{"compound": "Ga4SnSb2Te", "space_group": "Fmm2, #42", "system": "+1.6% biaxial strain in the (001) plane", "method": "DFT-r2SCAN", "V/N [A^3/atom]": 29.9}
{"compound": "C5H7N11O6", "space_group": "P-1, #2", "system": "at 2 GPa", "method": "rVV10", "V/N [A^3/atom]": 9.0, "measured": "C5H7N11O6 (P-1) at ambient pressure: volume = 9.97 Å³/atom (150 K, diffraction)"}
{"compound": "Zr2MnCu", "space_group": "I4/mmm", "method": "DFT-PBEsol", "V/N [A^3/atom]": 16.1}
{"compound": "La2NiAl4Ge2", "space_group": "I4/mmm, #139", "method": "vdW-DF2", "V/N [A^3/atom]": 22.0}
{"compound": "C46H54Si2", "space_group": "P-1, #2", "method": "PET-MAD-S 1.6+D3(BJ) (machine-learned potential)", "V/N [A^3/atom]": 9.3, "measured": "volume = 9.48 Å³/atom (123 K, diffraction)"}
{"compound": "Sr2Au2Bi", "space_group": "Immm, #71", "method": "DFT-PBEsol", "V/N [A^3/atom]": 27.6}
{"compound": "Lu6Al2O", "space_group": "Fm-3m, #225", "method": "DFT-r2SCAN", "V/N [A^3/atom]": 22.1}
{"compound": "Ca6CrSO7", "space_group": "F-43m, #216", "method": "DFT-r2SCAN", "V/N [A^3/atom]": 15.1}